DFT results

PBEsol gives NaBC [P63/mmc, #194] (+1.5% equibiaxial strain in (0001)) (remark: without LO-TO splitting) a top optical phonon of 1002 cm⁻¹. r2SCAN predicts that BaPtF6 [R-3m] (remark: without LO-TO splitting) has a top optical phonon of 606 cm⁻¹. r2SCAN gives SiO2 [Pbca, #61] (remark: without LO-TO splitting) a top optical phonon of 993 cm⁻¹. As measured, SiO2 (P42/mnm) has a highest zone-centre phonon of 966.2 cm⁻¹ (Raman). PET-OMat-S+D3(BJ) (machine-learned potential) gives SnLiRbCl6 [P312, #149] (+1.6% equibiaxial strain in (0001), other strain components zero) (remark: without LO-TO splitting) a top optical phonon of 305 cm⁻¹. r2SCAN predicts that In4Al2AsPSb4 [C2] (remark: without LO-TO splitting) has a top optical phonon of 341 cm⁻¹. r2SCAN+D3(BJ)-ATM gives AlCuS2 [P63/mmc, #194] (remark: without LO-TO splitting) a top optical phonon of 510 cm⁻¹. Measurements on AlCuS2 (I-42d) find a highest zone-centre phonon of 446 cm⁻¹ (single crystal, 300 K, Raman scattering). r2SCAN predicts that AgY2Cd [P4/mmm, #123] (+2.4% equibiaxial strain in (001), other strain components zero) (remark: without LO-TO splitting) has a top optical phonon of 138 cm⁻¹. r2SCAN gives ZnNiRhSc [F-43m, #216] (remark: without LO-TO splitting) a top optical phonon of 257 cm⁻¹.